MS-B86bl run on intermetallic ZnNi5 in R32, No. 155 finished: calculated band gap = 0.0 eV
MS-B86bl run on A15 trivanadium silicide finished: calculated band gap = 0.0 eV [measured: band gap = 0 eV (a metal, no gap)]
PBEsol+SOC run on strontium cobalt antimonide SrCoSb in P63/mmc, No. 194 finished: calculated band gap = 0.0 eV
BEEF-vdW run on intermetallic SrHg2InBi in C2/m, No. 12 finished: calculated band gap = 0.0 eV
r²SCAN-L run on LuB12 (lutetium dodecaboride) in Fm-3m, No. 225 finished: calculated band gap = 0.0 eV [measured: band gap = 0 eV (a metal, no gap)]
non-SCC DFTB+LJ (tight binding) run on C4H12Si in Pnma, No. 62, P = 8 GPa finished: calculated band gap = 13.2 eV
vdW-DF2 run on C34H44 in P-1, No. 2 finished: calculated band gap = 1.5 eV
LC-ωPBE run on Sr2BiSbO2S3 in P-1, No. 2, P-1 atomic arrangement with 80% mixed pairs finished: calculated band gap = 5.9 eV
r2SCAN meta-GGA run on intermetallic ZrCuAl in Imma, No. 74 finished: calculated band gap = 0.0 eV
HSE06+D3 run on rhombohedral Bi2Te3 in R-3m, +2.4% uniaxial strain along [0001], other dimensions held finished: calculated band gap = 1.0 eV [measured: unstrained Bi2Te3 (R-3m): band gap = 0.13 eV (298 K)]
WC run on intermetallic PtCuGaIn in F-43m, No. 216 finished: calculated band gap = 0.0 eV
DD-r²SCANH run on Cs2H2Te in C2/c, No. 15, +1% biaxial strain parallel to (010) finished: calculated band gap = 4.6 eV